[LDA] cubic AlN (aluminum nitride) (F-43m, #216), (110)-oriented surface, film thickness 9.3 Å: electron affinity = 3.1 eV; vs measured: AlN (P63mc): electron affinity = 1.9 eV
[PBE] Al2O3, (100) film, about 12 Å thick: electron affinity = 2.5 eV
[LDA] rhombohedral Sb2S3 (antimony trisulfide) (R-3m, #166), ultrathin sheet, 1 layer thick: electron affinity = 5.4 eV
[HSE06@PBE] CuPt-ordered Ga0.5Al0.5As, (11-20)-oriented surface, film thickness 6.0 Å: electron affinity = 4.6 eV
[HSE06@PBE] HfZrS4 (P21/c), (010) surface, 6.3 Å film: electron affinity = 4.1 eV
[r2SCAN+rVV10] karrooite (magnesium dititanate), (001)-oriented surface, film thickness 10.1 Å: electron affinity = 3.8 eV
[PBE0] rhombohedral Cd2Zn2SeTe3 (R3m, #160), (11-20)-oriented surface, film thickness 11.1 Å: electron affinity = 3.5 eV
[r2SCAN+D3(BJ)] monoclinic Bi3SbTe6 (Pm, #6), ultrathin sheet, 1 layer thick: electron affinity = 4.3 eV
[HSEsol] trigonal ordered Cd0.5Zn0.5Te (P3m1, #156), (11-20)-oriented surface, film thickness 4.5 Å: electron affinity = 3.0 eV
[HSE06] Li2SnN2 (P-3m1), (11-20) surface, 9.8 Å film: electron affinity = 3.2 eV
[PBE] orthorhombic YSc2In2N5 (Immm, #71), (010)-oriented surface, film thickness 7.0 Å: electron affinity = 3.2 eV
[PBEsol] trigonal SnSi2Ge3 (P3m1, #156), (11-20)-oriented surface, H-capped slab of thickness 8.1 Å: electron affinity = 3.4 eV
[vdW-DF] monoclinic WMoS2Se2 (Pm, #6), ultrathin sheet, number of layers: 2 (remark: doubtful): electron affinity = 5.0 eV
[revPBE+D3(BJ)] trigonal Mg3STe2 (P-3m1, #164), (11-20)-oriented surface, film thickness 10.0 Å: electron affinity = 4.0 eV
[HSE06@PBE] In3AlAs4 (Cm), (010) surface, 8.4 Å film: electron affinity = 3.7 eV
[LDA] rhombohedral ordered Sn0.5Ge0.5 (R-3m, #166), (11-20)-oriented surface, H-capped slab of thickness 4.3 Å: electron affinity = 3.7 eV
[PBEsol] zinc-blende AlP (F-43m), (110) surface, 11.6 Å film: electron affinity = 4.6 eV
[optB88-vdW] orthorhombic ordered W0.5Mo0.5Se2 (Pmma, #51), ultrathin sheet, 1 layer thick: electron affinity = 3.9 eV
[HSE06@PBE] monoclinic GeSiN2O (Cc, #9), (010)-oriented surface, film thickness 8.5 Å: electron affinity = 3.7 eV
[HSE06@PBE] hexagonal BN (boron nitride) (P-6m2, #187), ultrathin sheet, 1 layer thick: electron affinity = 1.0 eV; vs measured: BN (cubic, F-43m): electron affinity = -0.3 eV
[LDA] monoclinic In2Si2O7 (indium disilicate) (C2/m, #12), (110)-oriented surface, film thickness 15.4 Å: electron affinity = 5.2 eV
[PBEsol] orthorhombic SrZrO3 (strontium zirconate) (Pnma, #62), (100)-oriented surface, film thickness 8.7 Å: electron affinity = 2.3 eV
[LDA] GeSb2Se4, ultrathin sheet (remark: doubtful): electron affinity = 4.9 eV
[rev-vdW-DF2] alpha-GeSe (Pnma), sheet, 1 layer: electron affinity = 3.5 eV; vs measured: GeSe (Pnma): electron affinity = 4.27 eV (ionisation energy less the band gap)
[PBEsol] CdS (P63/mmc), (10-10) surface, 9.9 Å film: electron affinity = 5.0 eV; vs measured: CdS (P63mc): electron affinity = 4.5 eV
[LDA] wurtzite MgTe (P63mc), (10-10) surface, 4.0 Å film: electron affinity = 3.3 eV
[r2SCAN] hexagonal Ge3C (P-6m2, #187), (11-20)-oriented surface, film thickness 9.1 Å: electron affinity = 4.4 eV
[PBE+D3(BJ)] monoclinic BiSb3Te6 (Pm, #6), ultrathin sheet, number of layers: 2: electron affinity = 4.3 eV
[PBE] orthorhombic MgZnHgTe3 (Imm2, #44), (100)-oriented surface, film thickness 11.2 Å: electron affinity = 3.6 eV
[HSE06@PBE] rhombohedral GaS (gallium(II) sulfide) (R-3m, #166), ultrathin sheet, number of layers: 2: electron affinity = 3.6 eV
[r2SCAN] rhombohedral LuGaO3 (R3c, #161), (11-20)-oriented surface, film thickness 8.1 Å: electron affinity = 3.6 eV
[AM05] hexagonal tungsten trioxide (P6/mmm, #191), (11-20)-oriented surface, film thickness 8.7 Å: electron affinity = 6.2 eV; vs measured: WO3 (P21/c): electron affinity = 6.4 eV